hybrid DFT (HSE06) run on O2 Sr1 (I4/mmm), -1% [100] uniaxial strain finished: calculated smallest direct gap = 4.596 eV, energy relative to the unstrained cell = 0.607 meV/atom, uniaxial stress, positive in tension = -1.446 GPa
HSE12s run on Bi1 Cs1 In1 K1 (R3m) finished: calculated smallest direct gap = 0.919 eV
hybrid DFT (HSE06) run on Ga1 Li1 S2 (I-42d) finished: calculated smallest direct gap = 4.252 eV, hole mass (harmonic mean over directions) = 0.601 m_e; vs experiment: Ga1 Li1 S2 (orthorhombic Pna21): band gap 4.15 eV (single crystal, optical absorption)
r²SCAN+rVV10 run on Ge3 Mg2 O6 Zn1 (Pm) finished: calculated smallest direct gap = 1.958 eV
HSE06@PBE run on Al2 As3 Ga4 P3 (Pm), +3.6% [100] uniaxial strain, lateral dimensions fixed finished: calculated smallest direct gap = 1.723 eV
hybrid DFT (HSE06) run on Br2 Sr1 (P63/mmc) finished: calculated smallest direct gap = 3.957 eV
DD-r²SCANH run on Al3 O14 Si2 Sr3 V1 (P321) finished: calculated smallest direct gap = 4.726 eV
N12 run on Sr2BiSbO6 (R-3), at 12 GPa finished: calculated smallest direct gap = 3.221 eV
HSE06+D3 run on C7H4Cl2O (P21) finished: calculated smallest direct gap = 3.845 eV
DFT (r2SCAN) run on InAl4P4Sb (R3m), +3% biaxial strain in the (0001) plane, other dimensions held finished: calculated smallest direct gap = 0.981 eV
WC run on Cs1 Na2 Nb1 O4 (I-42m) finished: calculated smallest direct gap = 3.996 eV
DFT (r2SCAN) run on CsSrBi (P4/nmm), at 2 GPa finished: calculated smallest direct gap = 1.516 eV
GW (G₀W₀@PBE) run on Ba1 Bi1 Na1 O6 Ti1 (F-43m) finished: calculated smallest direct gap = 2.467 eV
DFT (r2SCAN) run on Br1 H3 Yb2 (P-3m1), same cell size and shape as Eu2H3Br (remark: 4f levels left out) finished: calculated smallest direct gap = 2.530 eV
HSE06+D3(BJ) run on C6H4S4 (P21/c), pressure: 1.5 GPa finished: calculated smallest direct gap = 2.017 eV
DFT (r2SCAN) run on As1 Ge1 P1 Sn1 Zn1 (P1), biaxially strained by +2% in the (001) plane finished: calculated smallest direct gap = 0.425 eV
TPSSh run on Pt1 S3 Se3 Sn2 (P3m1), +0.5% [1-100] uniaxial strain finished: calculated smallest direct gap = 1.815 eV
B3PW91 run on C4H8N3O4As (P1) finished: calculated smallest direct gap = 5.144 eV
DFT (r2SCAN) run on La1 O6 Pt1 Sb1 (P312), biaxially strained by -1.6% in the (10-10) plane finished: calculated smallest direct gap = 2.824 eV
DFT (r2SCAN) run on Ge1 In2 S5 (P1) finished: calculated smallest direct gap = 2.086 eV
hybrid DFT (HSE06) run on NaScS2 (R-3m), -1.5% uniaxial strain along [11-20] finished: calculated smallest direct gap = 3.539 eV
CAM-B3LYP run on BeZn4S3Se2 (R3m) finished: calculated smallest direct gap = 5.412 eV
DD-r²SCANH run on C2H6N10O2 (P-1) finished: calculated smallest direct gap = 6.516 eV
hybrid DFT (HSE06) run on P6 Pt1 Sr1 (C2/m) finished: calculated smallest direct gap = 1.288 eV
HISS run on C3 S8 (P-1), pressure: 1.5 GPa finished: calculated smallest direct gap = 2.894 eV
DFT (LDA) run on NiAs-type MgTe (P63/mmc), +1% [1-100] uniaxial strain, lateral dimensions fixed finished: calculated smallest direct gap = 1.847 eV; vs experiment: unstrained MgTe (F-43m): band gap 3.6 eV
hybrid DFT (HSE06) run on Cl2 Pb1 S1 Sr1 (P2/m), same cell size and shape as SrCaSCl2 finished: calculated smallest direct gap = 3.054 eV, hole mass (harmonic mean over directions) = 1.442 m_e
DFT (PBEsol) run on ordered Hg0.75Zn0.25S0.25Te0.75 (R3m), [11-20], [0001] shear strain component = +5.4% (remark: doubtful: the gap is so narrow that the bands may be crossed or inverted) finished: calculated smallest direct gap = 0.099 eV
PBE0 run on Cd1 Pb3 Te4 (P-43m), same cell size and shape as Pb3ZnTe4 finished: calculated smallest direct gap = 1.850 eV
hybrid DFT (HSE06) run on Ag2 Hf1 Se3 (C2/m) finished: calculated smallest direct gap = 1.728 eV
hybrid DFT (HSE06) run on Al1 O1 (Imm2), same cell size and shape as GaO finished: calculated smallest direct gap = 3.679 eV, shear modulus (Hill average) = 50.32 GPa, Young's modulus (Hill average) = 127.3 GPa, Poisson's ratio (Hill average) = 0.265, longitudinal speed of sound in a polycrystal = 8.277 km/s, transverse speed of sound in a polycrystal = 4.679 km/s
GW (G₀W₀@r²SCAN) run on C2H12F6N2Si (C2/c), at 3 GPa finished: calculated smallest direct gap = 11.39 eV